First-principles data

At the DFT-PBEsol level, a neutral gold vacancy defect (Vac_Au) in MoSi2-type Au2Al (27-atom host supercell) shows a D(E) averaged from about 0.4 eV below to about 0.4 eV above EF of 0.284 states/eV per atom.
According to PBE+D3(BJ), SnTiSe4 (space group P21/m) has a D(E) averaged from about 0.4 eV below to about 0.4 eV above EF of 0.285 states/eV per atom.
At the PBE+D3 level, a neutral lithium vacancy defect (Vac_Li) (next to 6 Cl) in Li4Cl3Br (space group R-3m) (32-atom host supercell) (remark: doubtful: the moment doesn't fit the electron count, so bands are partly filled on this k-mesh) shows a total magnetization of the cell of 0.635 Bohr magnetons and a maximum local spin moment of 0.165 Bohr magnetons.
According to PBE+D2, KS (space group P-62m) (remark: doubtful: it includes the strain energy of another functional's geometry) has a ΔHf of -1.1 eV/atom. In the lab, KS (P-62m) shows a formation enthalpy of -432 kJ/mol for K2S2 (powder, 298.15 K, National Bureau of Standards selected value from evaluated thermochemical measurements).
According to HSEsol, SnGeC2 (space group P3m1) has a calculated widest gap in the density of states around EF of 2.248 eV and a calculated energy of the lowest unoccupied state relative to the highest occupied state of 2.248 eV.
According to DFT-PBE, the (11-20) face of ZnMgO2 (space group P3m1) (4.9 Å thick film) (remark: doubtful: it includes the strain energy of another functional's geometry) has a γ_surf of 1.4 J/m^2.
According to PBEsol+D3(BJ), cadmium on the gallium site (Cd_Ga) in AlGaIn2N4 (space group I-4) (1 in every 4 substituted) (remark: doubtful) has a total magnetization of the cell of 0.333 Bohr magnetons and a maximum local spin moment of 0.055 Bohr magnetons.
At the DFT (r2SCAN) level, Hf2TiZrC2N2 (space group P4/mmm) shows an a-axis lattice constant of 3.222 Å and a c-axis lattice parameter of 9.026 Å.
According to DFT-PBE, the (010) face of Ta2O5 (space group Pmmn) (13.1 Å thick film) has an ionization potential of 5.6 eV.
At the DFT (LDA) level, the (100) face of orthorhombic CoMnSi (11.4 Å thick film) shows a magnetic moment of 1.2 μB per atom.
According to DFT-PBEsol, the (001) face of rutile CrO2 (7.2 Å thick film) has a mean NN distance of 1.776 Å, a film thickness (nucleus to nucleus) of 6.234 Å and a shortest interatomic distance d_min of 1.699 Å.
At the DFT (r2SCAN) level, tantalum on the zirconium site (Ta_Zr) in C15 V2Zr (1 in every 8 substituted) (remark: doubtful) shows a D(E) averaged from about 0.4 eV below to about 0.4 eV above EF of 1.684 states/eV per atom.
According to DFT-PBE, Zr substituting for Ta in TiWTaC3 (space group I4mm) (1 in 5) has an a-axis lattice constant of 3.117 Å, a c-axis lattice parameter of 13.26 Å, an average distance from the impurity site to the 6 nearest atoms of 2.253 Å and a volumetric strain based on volume per atom of 0.931 %.
At the DFT (LDA) level, a neutral selenium vacancy defect (Vac_Se) in a sheet of GaSe (36-atom simulation cell, biaxially strained in-plane by -0.8%) shows an E_vac − E_CBM of 4.7 eV.
At the PBE+D3 level, the (100) face of CaN2 (space group I4/mmm) (5.4 Å thick film) shows a D(E) averaged from about 0.2 eV below to about 0.2 eV above EF of 0.648 states/eV per atom.
At the DFT-PBEsol level, the (010) surface of MgSb2 (space group P21/m) (4.0 Å film) shows a work function Φ of 4.3 eV.